Computed values

* C15 SmRh2: DFT (LDA) density of states within about 0.4 eV of the Fermi level 3.121 states/eV per atom, spin polarisation near the Fermi level 78.50 %, largest spin moment on one atom 5.924 μB
* (010) HfAu5 surface in #12, 7.9 Å film: DFT (PBEsol) surface energy 1.56 J/m²
* (100) PdNiAu6 surface in #139, 10.1 Å film: DFT (PBEsol) work function 5.30 eV
* GaSb in #36: DFT (r2SCAN) computed band gap 0.40 eV; vs experiment: GaSb (zincblende, F-43m): band gap = 0.7 eV (300 K)
* CaBiO3 in #146, Te_Bi center (site 1 of 2), 1 in 6: AM05 (remark: doubtful) net spin moment of the cell 0.000 μB, largest spin moment on one atom 0.000 μB
* Mo12PtSi3 in #47, neutral Va_Mo center (site 4 of 5), 32-atom cell, from the pure elements: DFT (PBEsol) formation energy 2.75 eV
* TiNbTa8Mo2 in #2: DFT (r2SCAN) density of states within about 0.4 eV of the Fermi level 1.050 states/eV per atom, energy of mixing from NbTa4Mo and TiTa4Mo in the C2/m structure 1.363 meV/atom
* PbTe2 in #58: HISS+SOC (remark: doubtful: the gap is so narrow that the bands may be crossed or inverted) computed band gap 0.13 eV